DFT results

SG4 run on YCuZn4 in #160 (remark: without LO-TO splitting) finished: top zone-centre optical mode = 264 cm-1
DFT (r2SCAN) run on ordered PbGe0.25Sn0.75 in #38, biaxial ε_∥ = -1.6%, (010) plane (remark: without LO-TO splitting) finished: top zone-centre optical mode = 192 cm-1
DFT (PBEsol) run on Ta2NbWRu2 in #65, under 10 GPa (remark: without LO-TO splitting) finished: top zone-centre optical mode = 258 cm-1
hybrid DFT (HSE06) run on AgCu2Sn2 in #187 (remark: without LO-TO splitting) finished: top zone-centre optical mode = 195 cm-1
SevenNet-l3i5 (machine-learned potential) run on Pb3W2N6 in I4/mmm, on the lattice of Ca3W2N6 (remark: without LO-TO splitting) finished: top zone-centre optical mode = 698 cm-1
DFT (r2SCAN) run on Ba4PBiO in I4mm (remark: without LO-TO splitting) finished: top zone-centre optical mode = 282 cm-1
HSE06+D3(BJ) run on alpha-Bi2Se3, -1.2% uniaxial strain parallel to [11-20] (remark: without LO-TO splitting) finished: top zone-centre optical mode = 194 cm-1; vs observed: unstrained Bi2Se3 (R-3m): highest zone-centre phonon 174.5 cm⁻¹ (single crystal, Raman scattering)
DFT (r2SCAN) run on CdSc2InN in #123 (remark: without LO-TO splitting) finished: top zone-centre optical mode = 385 cm-1
vdW-DF3-opt1 run on CsMg4PAs2 in #123, under 3 GPa (remark: without LO-TO splitting) finished: top zone-centre optical mode = 333 cm-1
rVV10 run on ordered W0.75Mo0.25S0.5Se1.5 in #156, biaxial ε_∥ = +0.75%, (0001) plane (remark: without LO-TO splitting) finished: top zone-centre optical mode = 393 cm-1
hybrid DFT (HSE06) run on TaNiGa in F-43m, +1% biaxial strain in the (001) plane (remark: without LO-TO splitting) finished: top zone-centre optical mode = 270 cm-1
DFT (PBEsol) run on ordered ZnS0.25Se0.25Te0.5 in #8, +3% [010] uniaxial strain, lateral dimensions fixed (remark: without LO-TO splitting) finished: top zone-centre optical mode = 290 cm-1